Computed values

| crystal | space group | experiment | functional | compression modulus [GPa] |
|---|---|---|---|---|
| ikunolite (Bi$_4$S$_3$) | - | - | r2SCAN+D4 | 32 |
| Sc7In3N2 | I4/mmm | - | r²SCAN | 93 |
| Br$_7$Hg$_6$Sb$_5$ | Pa$\bar{3}$, cubic | - | r2SCAN+rVV10 | 37 |
| Cr$_4$GeS$_8$ | F$\bar{4}$3m, cubic | - | r²SCAN | 63 |
| LiTh2S3 | P-3m1 | - | r²SCAN | 65 |
| La$_4$O$_4$S$_2$Te | Amm2, orthorhombic | - | r²SCAN | 80 |
| MgSO4 | Cmcm | bulk modulus = 64.11 GPa (neutron powder diffraction to 6.4 GPa at room temperature) | r²SCAN | 77 |
| CdO$_4$Sr$_3$ | Pm$\bar{3}$m, cubic | - | r²SCAN | 101 |
| Ga$_2$In$_3$Sr$_3$ | Cmcm, orthorhombic | - | r²SCAN | 39 |
| Ga$_2$Mg | P6/mmm, hexagonal | - | r²SCAN | 59 |
| Ba$_5$In$_4$S$_7$Te$_4$ | Imm2, orthorhombic | - | r2SCAN+rVV10 | 37 |
| B1 beryllium oxide | - | BeO (P63mc): bulk modulus = 224 GPa (room temperature or extrapolated to static limit) | r²SCAN | 261 |